crystal	symmetry	method	B0 [GPa]	measured
RuGd3O7	Cmc21	DFT-r2SCAN	133	-
ZrHf2B4N	R-3m	DFT-r2SCAN	256	-
Cu5Ga2Al3O10	R-3m	DFT-r2SCAN	183	-
GaZnCuAgSe4	I-4	r²SCAN+rVV10	67	-
Sc4As3	I-43d	DFT-r2SCAN	91	-
half-Heusler SnPtMn	-	DFT-r2SCAN	115	-
As2Se3	R-3m	r²SCAN+rVV10	40	As2Se3 (amorphous): bulk modulus 14 GPa (adiabatic)
MoTa2O8	Cmm2	r²SCAN+rVV10	228	-
GaMgB6	Cmce	r²SCAN+rVV10	155	-
ScAgTe2	R-3m	DFT-r2SCAN	55	-
TlScS2	P63/mmc	DFT-r2SCAN	56	-
TiSn7O16	Cmmm	DFT-r2SCAN	211	-
defect chalcopyrite CdAl2S4	I-4	r²SCAN+rVV10	46	bulk modulus 44.6 GPa (defect chalcopyrite, second-order Birch-Murnaghan fit, high-pressure X-ray diffraction)
Au6RhLi4Ge6	Im-3m	DFT-PBEsol	106	-
NaInSn3Ge2	P21212	DFT-r2SCAN	43	-
Sc3O4	I-43m	DFT-r2SCAN	111	-
CuCo3Cs2As4	C222	DFT-r2SCAN	39	-
ReW3C4	P-6m2	DFT-r2SCAN	414	-
OsMg2H6	Fm-3m	DFT-r2SCAN	84	-
V2C	P-3m1	DFT-r2SCAN	236	-
BeB2S4	I-42m	DFT-r2SCAN	101	-
PbCoPa	F-43m	DFT-r2SCAN	127	-
Ta2Sc2C3N	I4/mmm	DFT-r2SCAN	267	-
RhSm2Ca5	P21/m	DFT-PBEsol	22	-
LiYMgMoN4	Pc	DFT-r2SCAN	89	-
Mo3O4	P63/m	DFT-r2SCAN	163	-
AgGeSbS3	P21/c	DFT-r2SCAN	22	-
Al2BiYO6	R3	DFT-r2SCAN	164	-
PtSr4As2	I-42d	r²SCAN+rVV10	43	-
W2TaLiON4	P-6c2	DFT-r2SCAN	237	-
rocksalt LaTe	Fm-3m	DFT-r2SCAN	58	bulk modulus 60.6 GPa
NaCoPtO4	Imma	DFT-r2SCAN	155	-